Computed values

We ran r2SCAN+rVV10 on C10H8ClCuN2S (P-1) and found that its B/G is 2.32, its speed of longitudinal sound waves is 3.55 km s⁻¹, its S-wave velocity V$_{S}$ is 1.86 km s⁻¹, its average sound velocity is 2.08 km s⁻¹, its T$_{Debye}$ is 279 K and its minimum phonon thermal conductivity is 0.82 W/m-K.

We ran r2SCAN meta-GGA on Ti3IrAl2N (Fd-3m) (remark: metallic, and in good metals electrons carry most of the heat) and found that its B/G is 1.64, its speed of longitudinal sound waves is 7.08 km s⁻¹, its S-wave velocity V$_{S}$ is 4.10 km s⁻¹, its average sound velocity is 4.55 km s⁻¹, its T$_{Debye}$ is 569 K and its minimum phonon thermal conductivity is 1.5 W/m-K.

We ran r2SCAN meta-GGA on Mn2PdS4 (Fd-3m) (remark: metallic, and in good metals electrons carry most of the heat) and found that its B/G is 3.03, its speed of longitudinal sound waves is 5.04 km s⁻¹, its S-wave velocity V$_{S}$ is 2.41 km s⁻¹, its average sound velocity is 2.71 km s⁻¹, its T$_{Debye}$ is 309 K and its minimum phonon thermal conductivity is 0.81 W/m-K.

When hexagonal DyAuSn (P6$_{3}$mc) is calculated with r2SCAN meta-GGA (remark: metallic, and in good metals electrons carry most of the heat), the B/G is 1.83, the speed of longitudinal sound waves is 3.65 km s⁻¹, the S-wave velocity V$_{S}$ is 2.05 km s⁻¹, the average sound velocity is 2.28 km s⁻¹, the T$_{Debye}$ is 238 K and the minimum phonon thermal conductivity is 0.53 W/m-K.

We ran r2SCAN meta-GGA on ScNi (Cmcm) (remark: metallic, and in good metals electrons carry most of the heat) and found that its B/G is 3.37, its speed of longitudinal sound waves is 5.17 km s⁻¹, its S-wave velocity V$_{S}$ is 2.39 km s⁻¹, its average sound velocity is 2.69 km s⁻¹, its T$_{Debye}$ is 315 K and its minimum phonon thermal conductivity is 0.86 W/m-K.

We ran r2SCAN+rVV10 on orthorhombic ordered Sn$_{0.25}$Ge$_{0.75}$Te (Pmmm) and found that its B/G is 1.28, its speed of longitudinal sound waves is 4.06 km s⁻¹, its S-wave velocity V$_{S}$ is 2.51 km s⁻¹, its average sound velocity is 2.77 km s⁻¹, its T$_{Debye}$ is 272 K and its minimum phonon thermal conductivity is 0.55 W/m-K. Experimentally, Sn0.25Ge0.75Te (alloy, R3m) has a longitudinal speed of sound of 3 km/s (resonant ultrasound spectroscopy) and a transverse speed of sound of 1.6 km/s (resonant ultrasound spectroscopy).

When trigonal Hf$_{3}$ZrSb$_{2}$As$_{2}$ (P3m1) is calculated with r2SCAN meta-GGA (remark: metallic, and in good metals electrons carry most of the heat), the B/G is 1.85, the speed of longitudinal sound waves is 4.59 km s⁻¹, the S-wave velocity V$_{S}$ is 2.57 km s⁻¹, the average sound velocity is 2.86 km s⁻¹, the T$_{Debye}$ is 305 K and the minimum phonon thermal conductivity is 0.69 W/m-K.

When trigonal GaSnAsO$_{6}$ (P$\bar{3}$1c) is calculated with r2SCAN meta-GGA, the B/G is 1.82, the speed of longitudinal sound waves is 7.69 km s⁻¹, the S-wave velocity V$_{S}$ is 4.33 km s⁻¹, the average sound velocity is 4.82 km s⁻¹, the T$_{Debye}$ is 662 K and the minimum phonon thermal conductivity is 1.9 W/m-K.